Calculated properties

Mg2HgPAs (space group P3m1) / PET-OMAD-S (machine-learned potential) / volume 20 Å³ per atom
ordered EuSe0.5Te0.5 (space group R-3m), under biaxial strain of -1.6% in the (0001) plane / GGA-PBE / strain normal to the (0001) plane 1.323 %
Nb4WC2N3 (space group P-6m2) / MACE-MPA-0 (machine-learned potential) / lowest optical phonon at the zone centre (negative if imaginary) 71.16 cm⁻¹
Na3Ag2 (space group P4/mmm), at 4 GPa / GGA-PBEsol / volume 21 Å³ per atom
Ga3AlO6 (space group Cm) / GGA-PBE / theoretical smallest direct gap 2.578 eV [lab value: Al0.5Ga1.5O3 (alloy, monoclinic beta, C2/m): band gap 5.15 eV (film, XPS energy loss onset)]
SnMoO4 (space group Cmmm), under biaxial strain of +1.5% in the (001) plane / GGA-PBE / volume 12 Å³ per atom
HgZn2SeTe2 (space group P3m1), at 6 GPa / GGA-PBE / volume 27 Å³ per atom
ordered CdS0.1Se0.8Te0.1 (space group Cm) / GGA-PBEsol / density 5.595 g/cm³ / mean distance to the nearest neighbour 2.622 Å / lattice constant a 30.72 Å / lattice constant b 4.324 Å / lattice constant c 8.648 Å / β of the conventional cell 98.08 °
Y2Sc4InN7 (space group Cm), [100] axis strained uniaxially by -2.25% / LDA / volume 12 Å³ per atom
Mn3GeC (space group Pm-3m) / GGA-PBE / theoretical band gap 0.0 eV
SrO (space group P4/nmm) / PBE+D3(BJ) / mean electron effective mass 0.38 electron masses [lab value: SrO (Fm-3m): electron mass 0.77 m_e (polaron, Hall mobility)]
Ir7Pt (space group Cmmm), under biaxial strain of +2.4% in the (010) plane / r²SCAN / density of states within about 0.2 eV of the Fermi level 1.060 states/eV per atom / energy relative to the unstrained cell 29.88 meV/atom / mean in-plane stress, positive in tension 13.19 GPa